Calculated properties

La1 N1 Ni2 Si2 (P4/mmm); PBEsol; formation energy per atom -0.51 eV atom⁻¹
Ag1 Cu7 (P-6m2); SevenNet-0 (machine-learned potential); bulk modulus 111 GPa
Br1 I1 In2 (C2/m); PET-OMAD-S+D3(BJ) (machine-learned potential); bulk modulus 24 GPa
Cu2 Ge1 Se3 (Cm); vdW-DF3-opt2; volume per atom 21.9 Å^3/atom [experimental value: Cu2 Ge1 Se3 (Cc): volume 21.48 Å³/atom (293 K, diffraction)]
C6H4S4 (P2_1/c), P = 3 GPa; mTASK; calculated band gap 1.68 eV
C5H4Cl2OS2 (C2/c); SevenNet-0+D3(BJ) (machine-learned potential) (remark: without LO-TO splitting); highest optical phonon frequency at Γ 3165 cm⁻¹
Mg2 O6 Sb1 Y1 (R3), +3.6% [0001]/[1-100] shear strain; PBEsol; E(ε) − E(0) 3.903 meV/atom; shear stress τ 2.941 GPa
tetragonal SiS2, P = 3 GPa; DD-PBE0; calculated band gap 4.09 eV
Ag1 P1 S1 (Pnma); HSE06; longest P–neighbour distance in the first coordination sphere 2.443 Å
Mg3Hg2S4Te (Imm2); r2SCAN; formation energy per atom -0.98 eV atom⁻¹
Rb4ZrTiAs4 (I222); PBEsol; calculated band gap 0.43 eV
MgNiC2O6 (R-3); MACE-MPA-0 (machine-learned potential) (remark: without LO-TO splitting); highest optical phonon frequency at Γ 1394 cm⁻¹